Relaxed structures from a DFT study of Re on Al's site in Y3Al5O12 (Ia-3d)

They can include metastable forms and reference structures, such as a clean host or a free molecule. Learned potentials proposed many of the starting structures, and made any amorphous part.

A periodic cell (Al19O48ReY12, charge +3, atomic moments summing to 1 μB), relaxed in r2SCAN with forces of up to 0.53 eV/Å left:
80
Lattice="6.0052 6.0052 -6.0052 6.0052 6.0052 6.0052 6.0052 -6.0052 -6.0052" pbc="T T T"
O 11.65 0.632 -10.226
Al 10.537 0.006 -9.021
Al 9.019 3.006 -8.995
O 13.21 2.427 -8.655
O 9.41 1.206 -8.395
Al 11.992 2.998 -7.519
O 8.42 3.395 -7.223
O 7.765 -0.351 -6.63
O 6.578 -4.188 -6.395
O 11.425 1.757 -6.403
O 12.635 4.196 -6.395
Al 12.078 5.934 -6.07
Al 9.016 -1.486 -6.022
Y 9.029 1.517 -6.027
Al 9.013 4.519 -6.01
Y 15.043 4.5 -6.019
Al 6.047 -0.022 -5.857
O 6.586 1.786 -5.692
O 10.217 -0.356 -5.415
O 7.783 5.641 -5.409
O 13.802 6.392 -5.423
O 8.363 -2.585 -4.81
O 14.44 2.617 -4.812
O 9.634 3.383 -4.807
Y 5.98 -2.996 -4.505
Y 12.103 2.854 -4.529
Al 6.015 3.003 -4.526
O 11.759 5.184 -4.262
O 12.385 0.553 -4.248
O 6.368 -0.58 -4.14
O 9.141 7.316 -3.735
O 8.629 1.227 -3.625
O 15.425 4.785 -3.621
O 4.821 2.392 -3.379
O 7.252 3.63 -3.386
Re 10.601 6.282 -3.345
O 13.247 8.408 -3.308
Al 9.039 2.955 -3.074
Al 8.928 -2.855 -2.993
Y 4.486 0.006 -2.971
Y 10.508 0.021 -3.006
Al 7.5 0.058 -2.956
Al 3.041 2.995 -3.03
Y 7.424 6.01 -2.995
Y 13.675 5.97 -2.991
O 10.818 2.436 -2.673
O 4.776 -2.377 -2.63
O 13.277 3.623 -2.631
O 9.495 4.989 -2.592
O 8.621 -1.153 -2.358
O 2.624 1.223 -2.423
O 11.619 6.653 -1.945
O 5.639 5.372 -1.801
O 6.37 0.701 -1.724
Y 6.052 3.049 -1.566
Al 12.011 3.057 -1.524
Y 12.069 9.155 -1.473
O 8.485 2.731 -1.257
O 9.602 8.614 -1.277
O 3.672 3.353 -1.199
O 4.231 -0.321 -0.564
O 10.227 0.38 -0.622
O 7.8 6.313 -0.621
O 11.404 4.279 -0.389
Y 2.834 1.538 -0.134
Al 11.992 0.025 -0.002
Al 9.025 1.527 -0.033
Al 5.983 5.97 -0.015
Al 9.014 7.493 -0.042
Y 9.015 4.514 0.099
O 6.549 4.1 0.359
O 11.405 10.249 0.384
O 10.254 6.386 0.568
O 5.287 1.465 0.961
O 9.606 2.627 1.223
Al 6.002 2.996 1.597
O 8.642 4.796 2.379
O 4.761 3.633 2.67
Al 7.507 6 2.987
O 6.381 5.425 4.216

A periodic cell (Al39O96ReY24, charge +4), relaxed in r2SCAN:
160
Lattice="0 0 -12.0104 0 12.0104 0 12.0104 0 0" pbc="T T T"
Y 3.178 1.564 -11.992
Al 8.918 1.557 -11.958
Al 2.994 4.518 -12.009
Y 8.99 4.529 -12.004
O 0.597 7.791 -11.656
O 5.417 1.794 -11.641
O 6.627 4.221 -11.645
O 11.484 10.246 -11.623
O 1.764 11.622 -11.484
O 7.792 0.355 -11.415
O 4.213 5.632 -11.398
O 10.236 6.371 -11.412
O 9.672 2.608 -10.785
O 2.358 3.354 -10.82
O 8.392 8.632 -10.811
O 3.609 9.382 -10.799
Al 6.021 3.022 -10.504
Al 0.053 8.917 -10.454
Y 5.996 8.975 -10.491
Y 0.019 3.178 -10.447
O 11.623 0.527 -10.247
O 0.37 5.416 -10.216
O 6.373 6.609 -10.225
O 5.64 11.411 -10.236
O 3.354 1.19 -9.653
O 9.403 10.785 -9.672
O 8.647 4.783 -9.621
O 2.617 7.24 -9.618
O 7.241 2.392 -9.395
O 4.777 3.587 -9.39
O 10.799 8.402 -9.382
O 1.226 9.671 -9.403
Al 4.519 0.002 -9.017
Al 3.004 3.004 -9.006
Al 9.007 3.012 -8.996
Al 1.507 6.02 -8.988
Y 4.507 6.005 -8.998
Al 7.503 5.997 -9.01
Y 10.491 6.014 -8.975
Al 3.015 9.006 -8.998
Al 8.998 8.996 -9.007
Y 7.481 12.003 -8.99
Al 10.454 11.957 -8.918
Y 1.564 0.018 -8.832
O 1.191 2.357 -8.656
O 10.811 3.619 -8.632
O 4.789 8.413 -8.636
O 7.228 9.62 -8.646
O 9.382 1.211 -8.402
O 2.621 4.777 -8.423
O 8.637 7.222 -8.413
O 3.379 10.81 -8.392
O 5.633 0.612 -7.798
O 6.373 5.389 -7.796
O 0.365 6.627 -7.79
O 11.656 11.413 -7.792
Al 0.002 2.994 -7.492
Y 6.005 3.012 -7.503
Y 0.007 8.989 -7.481
Al 6.014 9.009 -7.503
O 3.587 2.62 -7.234
O 8.413 3.374 -7.222
O 2.39 8.646 -7.228
O 9.618 9.394 -7.241
O 1.795 0.369 -6.594
O 10.226 5.638 -6.609
O 4.215 6.373 -6.621
O 7.79 11.645 -6.627
O 11.412 1.774 -6.371
O 0.613 4.212 -6.379
O 6.621 7.795 -6.374
O 5.402 10.225 -6.372
Al 0 0 -6.006
Al 6.005 0 -6.005
Al 3.022 1.506 -5.99
Y 8.976 1.52 -6.015
Y 3.013 4.507 -6.006
Al 9.01 4.507 -5.997
Al 0 6.005 -6.005
Al 6.006 6.005 -6.005
Al 3.001 7.503 -6.013
Y 8.998 7.503 -6.005
Y 3.035 10.49 -5.996
Al 8.989 10.503 -6.021
O 6.609 1.785 -5.638
O 5.39 4.214 -5.637
O 11.399 7.797 -5.632
O 0.599 10.236 -5.639
O 4.221 0.365 -5.384
O 7.796 5.636 -5.39
O 1.786 6.372 -5.402
O 10.216 11.641 -5.417
O 2.393 2.616 -4.77
O 9.621 3.364 -4.783
O 3.598 8.636 -4.788
O 8.424 9.39 -4.777
Al 5.997 3 -4.508
Y 12.004 3.021 -4.53
Y 6.006 8.998 -4.507
Al 12.009 9.016 -4.519
O 0.355 0.597 -4.219
O 11.646 5.383 -4.221
O 5.638 6.62 -4.215
O 6.378 11.398 -4.213
O 8.632 1.2 -3.619
O 3.374 4.788 -3.598
O 9.391 7.233 -3.588
O 2.629 10.799 -3.608
O 4.783 2.39 -3.365
O 7.222 3.597 -3.374
O 1.2 8.391 -3.379
O 10.821 9.652 -3.355
Y 10.447 11.992 -3.179
Al 1.557 0.053 -3.093
Y 4.53 0.007 -3.021
Al 3.013 3.014 -3.004
Al 8.996 3.003 -3.013
Y 1.521 5.995 -3.036
Al 4.508 6.013 -3.001
Y 7.504 6.005 -3.013
Al 10.504 5.99 -3.022
Al 3.004 8.997 -3.015
Al 9.007 9.006 -3.005
Al 7.492 12.008 -2.994
O 10.785 2.339 -2.608
O 1.212 3.608 -2.629
O 7.234 8.423 -2.621
O 4.77 9.617 -2.616
O 9.394 4.77 -2.393
O 3.365 7.227 -2.39
O 8.656 10.82 -2.358
O 2.608 1.225 -2.339
O 6.371 0.599 -1.775
O 5.639 5.401 -1.786
O 11.642 6.593 -1.795
O 0.388 11.483 -1.764
Al 11.958 3.093 -1.557
Y 11.992 8.832 -1.564
Y 6.015 3.035 -1.52
Al 5.991 8.988 -1.507
O 8.402 2.628 -1.212
O 3.619 3.378 -1.2
O 9.653 8.655 -1.191
O 2.339 9.402 -1.226
O 1.775 5.639 -0.599
O 7.798 6.378 -0.613
O 4.219 11.655 -0.596
O 10.247 0.388 -0.527
O 0.528 1.764 -0.388
O 11.414 4.219 -0.355
O 5.384 7.789 -0.366
O 6.594 10.215 -0.37
Al 3.093 10.453 -0.053
Re 0 0 0
Al 6.005 0 0
Al 0 6.005 0
Al 6.006 6.005 0
Y 3.021 7.481 -0.007
Al 9.017 7.492 -0.002
Y 8.833 10.446 -0.019

A periodic cell (Al39O96ReY24, charge +2, atomic moments summing to 2 μB), relaxed in r2SCAN:
160
Lattice="0 0 -12.0104 0 12.0104 0 12.0104 0 0" pbc="T T T"
Y 3.096 1.54 -11.999
Al 8.947 1.54 -11.984
Y 9.003 4.516 -12.008
O 5.404 1.792 -11.641
O 6.618 4.22 -11.642
O 0.609 7.774 -11.644
O 11.387 10.15 -11.638
O 7.789 0.361 -11.41
O 4.218 5.638 -11.405
O 10.229 6.38 -11.406
O 1.821 11.624 -11.417
O 9.645 2.621 -10.791
O 2.397 3.374 -10.796
O 8.398 8.636 -10.804
O 3.618 9.372 -10.796
Al 6.014 3.012 -10.507
Y 0.027 3.115 -10.484
Al 0.024 8.945 -10.479
Y 5.998 8.989 -10.501
O 11.623 0.586 -10.194
O 0.372 5.402 -10.217
O 6.374 6.611 -10.224
O 5.636 11.408 -10.23
O 3.365 1.207 -9.627
O 8.645 4.787 -9.617
O 2.626 7.228 -9.613
O 9.381 10.785 -9.636
O 7.233 2.394 -9.388
O 4.789 3.601 -9.381
O 10.797 8.39 -9.37
O 1.22 9.639 -9.39
Al 4.513 0.003 -9.012
Al 3.011 3.007 -9.003
Al 9.011 3.006 -9.004
Al 1.506 6.012 -8.996
Y 4.504 6.006 -9.006
Al 7.504 5.998 -9.01
Y 10.502 6.014 -8.989
Al 3.008 9.005 -9.004
Al 9.003 8.998 -9.006
Y 7.495 12.006 -9
Y 1.537 0.017 -8.9
Al 10.471 11.971 -8.945
O 1.21 2.382 -8.646
O 10.807 3.611 -8.641
O 4.79 8.408 -8.634
O 7.222 9.613 -8.642
O 9.378 1.212 -8.398
O 2.629 4.785 -8.406
O 8.635 7.218 -8.406
O 3.37 10.807 -8.4
O 5.636 0.604 -7.795
O 6.373 5.394 -7.794
O 0.37 6.617 -7.789
O 11.651 11.408 -7.785
Al 0.003 2.999 -7.501
Y 6.009 3.005 -7.51
Y 0.005 8.996 -7.497
Al 6.01 9.007 -7.502
O 3.604 2.626 -7.226
O 8.411 3.375 -7.222
O 2.396 8.645 -7.223
O 9.616 9.387 -7.23
O 1.793 0.37 -6.609
O 10.225 5.638 -6.611
O 4.218 6.373 -6.615
O 7.791 11.642 -6.619
O 11.409 1.779 -6.377
O 0.606 4.215 -6.376
O 6.616 7.793 -6.371
O 5.399 10.223 -6.373
Al 0.001 0 -6.005
Al 6.006 0 -6.006
Al 3.015 1.505 -5.998
Y 8.99 1.51 -6.016
Y 3.006 4.502 -6.006
Al 9.011 4.507 -6.001
Al 0.001 6.005 -6.005
Al 6.006 6.005 -6.006
Al 3.002 7.503 -6.011
Y 9.006 7.508 -6.005
Y 3.022 10.501 -5.995
Al 8.996 10.506 -6.013
O 6.613 1.787 -5.638
O 5.396 4.217 -5.64
O 11.406 7.795 -5.635
O 0.602 10.231 -5.634
O 4.221 0.368 -5.392
O 7.794 5.636 -5.396
O 1.788 6.373 -5.4
O 10.218 11.64 -5.403
O 2.396 2.624 -4.781
O 9.615 3.365 -4.789
O 3.601 8.636 -4.789
O 8.408 9.384 -4.785
Al 6.002 3.002 -4.509
Y 12.007 3.014 -4.515
Y 6.003 9.005 -4.502
Al 12.009 9.012 -4.51
O 0.361 0.603 -4.226
O 11.642 5.393 -4.222
O 5.638 6.616 -4.217
O 6.376 11.406 -4.216
O 8.642 1.203 -3.611
O 3.377 4.792 -3.606
O 9.382 7.225 -3.605
O 2.633 10.799 -3.613
O 4.789 2.398 -3.369
O 7.222 3.602 -3.377
O 1.204 8.399 -3.37
O 10.802 9.628 -3.365
Al 1.541 0.039 -3.066
Y 10.475 11.994 -3.111
Y 4.516 0.004 -3.011
Al 3.009 3.012 -3.005
Al 9.004 3.005 -3.007
Y 1.51 5.997 -3.022
Al 4.508 6.012 -3.002
Y 7.508 6.004 -3.006
Al 10.506 5.998 -3.015
Al 3.001 9.004 -3.007
Al 9.001 9.003 -3.008
Al 7.499 12.008 -2.999
O 10.792 2.371 -2.621
O 1.214 3.62 -2.641
O 7.222 8.409 -2.63
O 4.778 9.616 -2.623
O 2.631 1.225 -2.375
O 9.386 4.782 -2.398
O 3.367 7.224 -2.395
O 8.646 10.803 -2.384
O 6.375 0.602 -1.781
O 5.637 5.399 -1.788
O 11.639 6.609 -1.794
O 0.389 11.425 -1.816
Y 6.014 3.022 -1.51
Al 11.988 3.065 -1.531
Y 11.984 8.896 -1.527
Al 5.997 8.998 -1.505
O 8.394 2.638 -1.215
O 3.614 3.374 -1.207
O 9.615 8.636 -1.215
O 2.366 9.39 -1.221
O 10.19 0.386 -0.594
O 1.782 5.63 -0.605
O 7.794 6.372 -0.606
O 4.222 11.649 -0.601
O 0.625 1.86 -0.373
O 11.402 4.237 -0.367
O 5.393 7.79 -0.369
O 6.608 10.218 -0.371
Re 0 0 0
Al 6.006 0 0
Al 3.004 4.513 0.001
Al 0 6.005 0
Al 6.006 6.005 0
Y 3.009 7.494 -0.003
Al 9.007 7.497 -0.002
Al 3.064 10.47 -0.027
Y 8.915 10.47 -0.013

A periodic cell (Al39O96ReY24, atomic moments summing to 1.9 μB), relaxed in r2SCAN with forces of up to 0.14 eV/Å left:
160
Lattice="0 0 -12.0104 0 12.0104 0 12.0104 0 0" pbc="T T T"
Y 3.028 1.499 -11.994
Al 9.003 7.511 -12.009
Al 3.071 10.488 -12.006
O 5.396 1.793 -11.639
O 6.603 4.222 -11.636
O 0.627 7.767 -11.643
O 11.333 10.1 -11.642
O 7.765 0.373 -11.378
O 4.219 5.635 -11.409
O 10.225 6.389 -11.401
O 1.952 11.623 -11.267
O 9.597 2.631 -10.804
O 2.418 3.382 -10.78
O 8.404 8.644 -10.792
O 3.644 9.345 -10.794
Al 5.999 3.01 -10.504
Y 0.015 3.053 -10.489
Al 0.009 8.948 -10.49
Y 6.009 8.997 -10.507
O 0.369 5.404 -10.214
O 6.374 6.611 -10.222
O 5.621 11.4 -10.225
O 11.631 0.731 -10.085
O 3.387 1.236 -9.584
O 8.639 4.793 -9.614
O 2.636 7.217 -9.61
O 9.387 10.807 -9.608
O 7.216 2.402 -9.378
O 4.795 3.623 -9.368
O 10.795 8.383 -9.358
O 1.216 9.597 -9.381
Y 1.508 0.013 -8.989
Al 4.501 -0.001 -9.002
Al 10.489 0.012 -8.951
Al 3.013 3.013 -8.995
Al 9.002 3.004 -9.007
Al 1.505 6.008 -8.997
Y 4.506 6.01 -9.002
Al 7.504 6.005 -9.006
Y 10.504 6.013 -8.992
Al 3.01 9.003 -9.008
Al 9.01 9.012 -9.007
Y 7.496 12.008 -9.005
O 1.232 2.431 -8.622
O 10.791 3.613 -8.635
O 4.797 8.399 -8.632
O 7.222 9.616 -8.639
O 9.346 1.221 -8.375
O 2.64 4.799 -8.391
O 8.632 7.223 -8.401
O 3.375 10.789 -8.398
O 5.639 0.601 -7.792
O 6.374 5.401 -7.791
O 0.37 6.609 -7.788
O 11.64 11.387 -7.775
Y 6.007 3.004 -7.504
Al 12.009 3.008 -7.502
Y 0.005 9.011 -7.5
Al 6.01 9.009 -7.503
O 3.621 2.642 -7.21
O 8.397 3.38 -7.219
O 2.399 8.638 -7.22
O 9.611 9.379 -7.22
O 1.792 0.37 -6.61
O 10.221 5.638 -6.61
O 4.22 6.374 -6.609
O 7.789 11.637 -6.606
O 11.399 1.784 -6.386
O 0.602 4.22 -6.369
O 6.611 7.791 -6.374
O 5.402 10.222 -6.373
Al 0 0 -6.005
Al 6.005 0 -6.005
Al 3.008 1.504 -6.007
Y 8.996 1.504 -6.001
Y 3.006 4.504 -6.002
Al 9.005 4.507 -6.003
Al 0 6.005 -6.005
Al 6.005 6.005 -6.005
Al 3.005 7.504 -6.007
Y 9.004 7.506 -6.008
Y 3.015 10.506 -6.008
Al 9.002 10.506 -6.003
O 6.609 1.788 -5.637
O 5.399 4.22 -5.636
O 11.408 7.79 -5.641
O 0.612 10.226 -5.625
O 4.222 0.373 -5.405
O 7.79 5.637 -5.401
O 1.789 6.373 -5.401
O 10.218 11.64 -5.4
O 2.399 2.632 -4.79
O 9.611 3.373 -4.79
O 3.613 8.631 -4.791
O 8.389 9.369 -4.8
Al 6 3.002 -4.507
Y 12.005 3 -4.511
Al 0.001 9.003 -4.508
Y 6.003 9.007 -4.506
O 0.37 0.624 -4.235
O 11.64 5.402 -4.222
O 5.636 6.61 -4.219
O 6.372 11.41 -4.219
O 8.635 1.222 -3.612
O 3.379 4.788 -3.609
O 9.37 7.211 -3.619
O 2.664 10.79 -3.635
O 4.788 2.395 -3.371
O 7.213 3.611 -3.379
O 1.219 8.398 -3.375
O 10.778 9.58 -3.388
Al 1.521 11.999 -3.059
Y 4.514 0.003 -3.005
Al 7.509 0.001 -3.008
Al 3 2.999 -3.004
Al 9 3.007 -3.003
Y 1.507 5.998 -3.018
Al 4.506 6.005 -3.004
Y 7.504 6.001 -3.008
Al 10.505 6.003 -3.013
Al 3.008 9.006 -3.003
Al 8.998 8.998 -3.015
Y 10.501 11.998 -3.021
O 1.215 3.628 -2.652
O 10.794 2.414 -2.629
O 7.215 8.387 -2.642
O 4.794 9.609 -2.632
O 2.622 1.204 -2.403
O 9.374 4.793 -2.4
O 3.371 7.217 -2.396
O 8.623 10.774 -2.426
O 0.379 11.279 -1.926
O 6.389 0.611 -1.785
O 5.636 5.399 -1.788
O 11.641 6.606 -1.796
Y 6.001 3.014 -1.503
Al 12.001 3.062 -1.521
Al 6.011 9 -1.506
Y 11.995 8.958 -1.52
O 8.366 2.665 -1.217
O 3.607 3.367 -1.218
O 9.593 8.628 -1.23
O 2.413 9.38 -1.206
O 10.059 0.387 -0.743
O 1.786 5.621 -0.609
O 7.791 6.375 -0.601
O 4.246 11.638 -0.633
O 0.677 1.911 -0.369
O 11.384 4.243 -0.367
O 5.407 7.788 -0.374
O 6.614 10.218 -0.371
Re 0 0 0
Al 6.005 0 0
Al 8.939 1.523 -0.005
Al 3.007 4.499 -0.001
Y 9.001 4.515 0.001
Al 0 6.005 0
Al 6.005 6.005 0
Y 3.009 7.495 -0.001
Y 8.982 10.512 -0.017

A periodic cell (Al39O96ReY24, charge -2), relaxed in r2SCAN:
160
Lattice="0 0 -12.0104 0 12.0104 0 12.0104 0 0" pbc="T T T"
Al 8.823 1.597 -11.98
Y 9.011 4.553 -12.009
Al 6.005 6.013 -12.004
Al 9.012 7.552 -11.996
Al 6 12.005 -12.001
O 5.382 1.796 -11.649
O 6.587 4.235 -11.623
O 0.693 7.726 -11.611
O 4.213 5.623 -11.409
O 10.233 6.41 -11.394
O 11.23 9.938 -11.407
O 1.838 11.575 -11.36
O 7.726 0.399 -11.318
O 9.544 2.675 -10.786
O 2.395 3.35 -10.81
O 8.398 8.642 -10.76
O 3.622 9.343 -10.787
Y 11.965 2.937 -10.544
Al 5.978 3.007 -10.514
Y 6.035 9.018 -10.517
Al 0.031 8.823 -10.414
O 11.574 0.652 -10.173
O 0.361 5.382 -10.214
O 6.361 6.614 -10.215
O 5.601 11.388 -10.217
O 3.349 1.201 -9.615
O 8.628 4.81 -9.602
O 2.639 7.194 -9.59
O 9.357 10.79 -9.534
O 7.194 2.42 -9.372
O 4.77 3.605 -9.38
O 10.802 8.302 -9.27
O 1.225 9.544 -9.336
Y 1.466 11.965 -9.075
Al 2.984 2.984 -9.027
Al 8.984 3.012 -8.998
Al 1.497 5.979 -9.004
Y 4.496 5.996 -9.013
Al 7.495 6.016 -9.001
Y 10.504 5.991 -8.986
Al 3.013 8.984 -8.999
Al 9.006 9.003 -8.995
Al 4.481 12.004 -9.007
Y 7.492 11.997 -9.01
Al 10.482 12.009 -8.965
O 1.201 2.396 -8.661
O 10.777 3.604 -8.646
O 4.791 8.391 -8.629
O 7.209 9.612 -8.621
O 9.342 1.224 -8.388
O 2.631 4.77 -8.405
O 8.614 7.218 -8.372
O 3.364 10.777 -8.407
O 5.623 0.602 -7.797
O 6.362 5.396 -7.796
O 0.388 6.588 -7.776
O 11.649 11.384 -7.788
Y 5.995 2.998 -7.514
Al 12.003 3.004 -7.529
Y 0.002 9.011 -7.457
Al 5.998 9.003 -7.5
O 3.605 2.631 -7.241
O 8.39 3.382 -7.219
O 2.408 8.628 -7.2
O 9.611 9.369 -7.198
O 1.796 0.361 -6.629
O 10.225 5.641 -6.607
O 4.215 6.363 -6.614
O 7.787 11.639 -6.597
O 11.388 1.794 -6.409
O 0.602 4.213 -6.388
O 6.596 7.788 -6.37
O 5.403 10.225 -6.37
Al 6.012 0.006 -6.005
Al 12.005 0.009 -6.01
Al 3.007 1.497 -6.032
Y 9.017 1.494 -5.976
Y 2.998 4.497 -6.015
Al 9.003 4.51 -6.013
Al 0.006 6.006 -5.998
Al 6.003 6.003 -6.008
Al 3.01 7.495 -5.994
Y 9.01 7.515 -5.993
Y 3.025 10.504 -6.02
Al 9.01 10.513 -5.99
O 6.613 1.796 -5.649
O 5.396 4.215 -5.648
O 11.428 7.795 -5.617
O 0.617 10.233 -5.602
O 4.235 0.388 -5.423
O 7.788 5.64 -5.415
O 1.796 6.362 -5.398
O 10.232 11.643 -5.431
O 2.421 2.639 -4.816
O 9.612 3.39 -4.802
O 3.639 8.615 -4.793
O 8.383 9.37 -4.798
Al 6.016 3.01 -4.516
Y 11.997 3.001 -4.519
Al 0.015 9.012 -4.459
Y 6.018 9.011 -4.496
O 0.4 0.693 -4.285
O 11.64 5.414 -4.224
O 5.641 6.596 -4.223
O 6.394 11.428 -4.216
O 2.741 10.803 -3.709
O 8.642 1.251 -3.612
O 3.382 4.792 -3.621
O 9.369 7.213 -3.628
O 4.81 2.409 -3.383
O 7.218 3.639 -3.397
O 1.251 8.399 -3.369
O 10.775 9.577 -3.377
Al 1.598 0.031 -3.187
Y 4.554 0.002 -2.999
Al 7.552 0.015 -2.998
Al 3.012 3.013 -3.026
Al 9.003 3.016 -3.005
Y 1.494 6.035 -2.994
Al 4.511 5.998 -3.008
Y 7.515 6.018 -3.001
Al 10.513 6.021 -3.001
Al 3.016 9.006 -3.008
Al 9.017 9.017 -2.994
Y 10.592 11.994 -2.833
O 10.79 2.477 -2.653
O 1.224 3.622 -2.668
O 7.213 8.383 -2.641
O 4.814 9.611 -2.642
O 2.675 1.225 -2.466
O 9.369 4.814 -2.4
O 3.39 7.209 -2.399
O 8.634 10.775 -2.434
O 0.605 11.228 -2.073
O 6.41 0.617 -1.778
O 5.642 5.403 -1.786
O 11.644 6.58 -1.779
Y 5.991 3.025 -1.507
Al 12.009 3.046 -1.528
Al 6.021 9.01 -1.498
Y 11.994 9.178 -1.419
O 8.302 2.742 -1.208
O 3.604 3.365 -1.234
O 9.577 8.633 -1.236
O 2.478 9.357 -1.221
O 9.938 0.605 -0.782
O 1.794 5.602 -0.623
O 7.795 6.394 -0.583
O 4.223 11.649 -0.627
O 0.652 1.838 -0.436
O 11.383 4.223 -0.362
O 5.414 7.787 -0.372
O 6.579 10.232 -0.367
Re 11.811 11.812 -0.2
Y 2.937 1.467 -0.046
Al 3.004 4.482 -0.007
Al 0.009 6.001 -0.006
Y 3.001 7.492 -0.014
Al 3.046 10.483 -0.002
Y 9.178 10.592 -0.017

A periodic cell (Al39O96ReY24, charge -1, atomic moments summing to 1 μB), relaxed in r2SCAN:
160
Lattice="0 0 -12.0104 0 12.0104 0 12.0104 0 0" pbc="T T T"
Al 8.837 1.585 -11.953
Y 9.005 4.543 -12.003
Al 0.003 6.007 -12.009
Al 6.001 6.011 -12.004
Al 9.002 7.529 -11.998
Al 5.994 12.008 -12
O 5.381 1.799 -11.643
O 6.591 4.232 -11.624
O 0.651 7.756 -11.625
O 11.287 10.039 -11.508
O 4.213 5.63 -11.407
O 10.226 6.403 -11.395
O 1.854 11.604 -11.388
O 7.717 0.385 -11.331
O 9.556 2.675 -10.775
O 2.4 3.367 -10.796
O 8.398 8.648 -10.777
O 3.62 9.356 -10.79
Al 5.982 3.013 -10.505
Y 11.984 2.985 -10.518
Y 6.011 9.011 -10.506
Al 0.016 8.895 -10.446
O 11.585 0.671 -10.179
O 0.361 5.396 -10.213
O 6.363 6.618 -10.214
O 5.602 11.39 -10.217
O 3.356 1.212 -9.611
O 8.629 4.81 -9.597
O 2.633 7.209 -9.6
O 9.364 10.798 -9.581
O 7.198 2.415 -9.371
O 4.774 3.614 -9.371
O 1.218 9.578 -9.355
O 10.795 8.348 -9.313
Al 10.483 0.007 -8.976
Al 2.99 2.999 -9.013
Al 8.988 3.015 -8.989
Al 1.496 5.996 -9.001
Y 4.496 6.002 -9.005
Al 7.495 6.018 -8.998
Y 10.501 6.003 -8.987
Al 3.005 8.998 -9.002
Al 9.005 9.012 -8.997
Y 1.474 11.992 -9.048
Al 4.485 12.009 -9.003
Y 7.489 12.001 -8.998
O 1.206 2.403 -8.647
O 10.783 3.612 -8.635
O 4.787 8.401 -8.627
O 7.212 9.615 -8.628
O 9.345 1.222 -8.385
O 2.627 4.784 -8.398
O 8.622 7.226 -8.384
O 3.359 10.789 -8.406
O 5.625 0.604 -7.793
O 6.365 5.4 -7.791
O 0.375 6.603 -7.78
O 11.644 11.396 -7.793
Y 5.999 3.001 -7.505
Al 12.005 3.007 -7.514
Y -0.001 9.017 -7.472
Al 6.001 9.008 -7.499
O 3.605 2.635 -7.231
O 8.393 3.378 -7.21
O 2.4 8.633 -7.209
O 9.61 9.379 -7.207
O 1.791 0.366 -6.619
O 10.221 5.642 -6.605
O 4.215 6.367 -6.612
O 7.789 11.639 -6.598
O 11.394 1.793 -6.392
O 0.6 4.217 -6.376
O 6.602 7.791 -6.371
O 5.402 10.226 -6.368
Al 6.013 0.006 -6.001
Al 12.001 0.008 -6
Al 3.006 1.5 -6.021
Y 9.018 1.493 -5.97
Y 2.998 4.499 -6.008
Al 9.005 4.508 -6.003
Al 0.001 6.008 -5.998
Al 6.003 6.004 -6.005
Al 3.005 7.499 -6.002
Y 9.006 7.515 -5.998
Y 3.022 10.506 -6.018
Al 9.012 10.515 -5.99
O 6.616 1.793 -5.638
O 5.398 4.216 -5.639
O 11.417 7.798 -5.626
O 0.614 10.234 -5.611
O 4.233 0.386 -5.415
O 7.789 5.64 -5.407
O 1.79 6.367 -5.399
O 10.232 11.641 -5.417
O 2.412 2.635 -4.804
O 9.616 3.386 -4.788
O 3.631 8.618 -4.795
O 8.388 9.373 -4.793
Al 6.013 3.008 -4.508
Y 11.998 2.997 -4.51
Al 0.007 9.015 -4.479
Y 6.012 9.009 -4.498
O 0.388 0.671 -4.248
O 11.638 5.412 -4.218
O 5.64 6.602 -4.22
O 6.397 11.421 -4.213
O 2.733 10.796 -3.697
O 8.657 1.237 -3.596
O 3.379 4.79 -3.617
O 9.367 7.213 -3.622
O 4.804 2.404 -3.374
O 7.22 3.627 -3.384
O 1.236 8.4 -3.372
O 10.774 9.571 -3.372
Al 1.588 0.006 -3.151
Y 4.55 0.005 -3.005
Al 7.549 0.011 -2.997
Al 3.008 3.007 -3.018
Al 9.004 3.009 -2.996
Y 1.501 6.022 -3.005
Al 4.509 5.998 -3.008
Y 7.511 6.011 -3.004
Al 10.508 6.016 -3.002
Al 3.017 9.003 -3.01
Al 9.008 9.009 -3.005
Y 10.596 12.009 -2.809
O 1.221 3.628 -2.661
O 10.789 2.451 -2.623
O 7.217 8.389 -2.638
O 4.81 9.61 -2.637
O 2.661 1.215 -2.44
O 9.372 4.806 -2.392
O 3.383 7.209 -2.403
O 8.64 10.778 -2.405
O 0.598 11.17 -2.032
O 6.408 0.612 -1.776
O 5.639 5.402 -1.786
O 11.64 6.608 -1.784
Y 5.996 3.024 -1.505
Al 0.001 3.059 -1.52
Al 6.017 9.004 -1.499
Y 11.981 9.054 -1.477
O 8.324 2.711 -1.198
O 3.6 3.371 -1.225
O 9.579 8.63 -1.227
O 2.462 9.349 -1.22
O 9.961 0.517 -0.666
O 1.785 5.617 -0.614
O 7.787 6.387 -0.588
O 4.239 11.642 -0.627
O 0.667 1.869 -0.407
O 11.387 4.235 -0.361
O 5.406 7.791 -0.368
O 6.609 10.223 -0.366
Re 11.896 11.913 -0.177
Y 2.992 1.489 -0.017
Al 3 4.495 -0.002
Y 3.001 7.497 -0.007
Al 3.051 10.485 -0.018
Y 9.035 10.539 -0.03
